Simulation summary

crystal & symmetry & method & bulk modulus K [GPa] & measured \\
\hline
NASICON-type RbTi2(PO4)3 & - & rVV10, Reuss's bound, as under hydrostatic pressure & 112 & bulk modulus 104 GPa (R-3c, single crystal, high-pressure single-crystal XRD) \\
CrOCl & Pmmn & revPBE+D3, Reuss's bound, as under hydrostatic pressure & 29 & bulk modulus 29 GPa (orthorhombic FeOCl-type layered ambient phase, single crystal, single-crystal x-ray diffraction in diamond anvil cell) \\
Sr2Co2O5 & Ima2 & HSE06 hybrid DFT & 104 & - \\
Mn3Sn & P63/mmc & DFT (PBEsol) & 167 & bulk modulus 64.5 GPa (hexagonal kagome, antiferromagnetic, single crystal, 300 K, resonant ultrasound spectroscopy) \\
diamond cubic tin & - & PET-OMAD, Reuss's bound at 300 K, on a structure that the potential relaxed and DFT didn't & 38 & bulk modulus 43 GPa (diamond cubic (alpha)) \\
CaPtO3 & Cmcm & LAK & 161 & - \\
PdCrO2 delafossite & - & rev-vdW-DF2 & 175 & - \\
tetragonal barium tungstate & - & rev-vdW-DF2, under hydrostatic pressure & 62 & bulk modulus 57 GPa \\